DFT results

Crystal  Symmetry  Case  Functional  Remark  Result  experiment
Pd2CuAs  Fm-3m  neutral Pd-on-As antisite, 32-atom cell, from the pure elements  r²SCAN  doubtful  defect formation enthalpy ΔHf 0.06 eV  -
In3AlO6  #187  (11-20) surface, film 5.1 angstroms in thickness  r²SCAN  -  E_vac − E_CBM 4.50 eV  -
orthorhombic germanium(II) selenide  -  -  rev-vdW-DF2  -  calculated max. energy gap near EF 0.850 eV; calculated HOMO-LUMO gap 0.850 eV  band gap 1.13 eV (single crystal, room-temperature absorption)
In6AlP2As5  #8  neutral antisite Al on the P sublattice (AlP) (next to 4 In), 42-atom supercell, elemental reference states  PBEsol+D3  doubtful: it includes the strain energy of another functional's geometry  defect formation enthalpy ΔHf 2.46 eV  -
Ti7Al6  R-3m  neutral Ti vacancy (6-fold site), 52-atom cell, Al-rich  BEEF-vdW  doubtful: it includes the strain energy of another functional's geometry  defect formation enthalpy ΔHf 0.57 eV  -
distrontium stannate  #70  -  rigid-ion Morse (force field)  -  mean atomic volume 18.3 Å3/atom  -
Pd5Ag2Bi  #12  neutral vacant Ag site (VAg), supercell size: 32 atoms  r²SCAN  -  electronic DOS in a window of about ±0.4 eV centered on the Fermi energy 0.386 states/eV per atom  -
MgCd2S2Te  #8  -  r2SCAN-L  -  mean atomic volume 27.6 Å3/atom  -
Hf5ZrCO2  #8  -  LAK  -  electronic DOS in a window of about ±0.4 eV centered on the Fermi energy 0.611 states/eV per atom  -
MnFe3Si8  P4/mmm  As substituting for Si (site 1 of 4), 6.25% As  PBEsol  -  electronic DOS in a window of about ±0.4 eV centered on the Fermi energy 0.456 states/eV per atom; electron spin polarization in an energy window around EF 5.01 %; maximum site-projected spin moment 0.170 Bohr magnetons  -
Hf2CuGa  #225  Co replacing Cu (CoCu), 12.5% Co doping  r²SCAN  -  lattice parameter along the a axis 6.513 angstrom; ⟨dNN⟩ (dopant site, 8-fold coordination) 2.813 angstrom; relative change in volume per atom -0.195 %  -
GaInAs2  #26  (110) surface, film 7.2 angstroms in thickness  sX-LDA  -  calculated direct band gap 1.369 eV  Ga0.5In0.5As (alloy, F-43m): band gap 0.72 eV (polycrystal, 300 K, direct, n = 5e16 to 2.5e18 cm-3, photoconductivity)